Calculated properties

Formula  Symmetry  System  Functional  Remark  Result  measured
C4H12F4O2Se2Sn2  P-1, #2  at p = 2 GPa  PET-OMat-S+D3(BJ) (machine-learned potential)  -  volume per atom 11 Å³ per atom  -
HfNbF6  Fm-3m, #225  -  r2SCAN meta-GGA  doubtful  avg. NN distance rNN 2.026 Å; average nearest-neighbor distance at the 6-coordinate Hf site 2.011 Å  -
AgIn6Sn  P4/mmm, #123  -  MACE-MPA-0 (machine-learned potential)  -  bulk modulus 39 GPa  -
Pb7SnS6Se2  P2/m  +3% biaxial strain in the (100) plane  PBE0  -  theoretical E_gap 1.1 eV  -
Ti3MoRh2  P-3m1, #164  -  DFT (PBEsol)  -  enthalpy of formation -0.7 eV atom⁻¹  -
TaTiMo5Pd  Immm, #71  -  DFT (PBEsol)  -  volume per atom 15 Å³ per atom  -
LaZrO2  R-3m, #166  -  OFR2  doubtful: it includes the strain energy of another functional's geometry  enthalpy of formation -2.7 eV atom⁻¹  -
Pd8Al  I4/mmm, #139  -  mBEEF  -  density of states N(E) averaged over approximately EF ± 0.2 eV 1.011 states/eV per atom  -
Cs3RhF6  R-3, #148  -  optB88-vdW  -  relative energy vs. the C2/m polymorph -0.07 meV atom⁻¹  -
PdS2Br6  P-1, #2  -  r²SCAN+rVV10  doubtful  electron effective mass 0.78 m_0  -
In6Te2Se3S  P3m1, #156  -  TASK  -  orientationally averaged effective hole mass (harmonic average) 0.295 m_0  -
hexaiododisilane (SiI3)  R-3, #148  -  PET-OMat-S+D3(BJ) (machine-learned potential)  -  volume per atom 41 Å³ per atom  volume 40.90 Å³/atom (173 K, diffraction)
In3AuAl3Ge2  P-62m, #189  -  HSE06 hybrid DFT  -  enthalpy of formation 0.0 eV atom⁻¹  -
Pt2SSeTe2  R3m, #160  -  rVV10  -  enthalpy of formation 0.0 eV atom⁻¹  -
WMoSSe3  P21/m, #11  at p = 0.5 GPa  HSE06@PBE  -  theoretical E_gap 1.3 eV  -
VMnFe  P4/nmm  -  LAK  doubtful  enthalpy of formation -0.1 eV atom⁻¹  -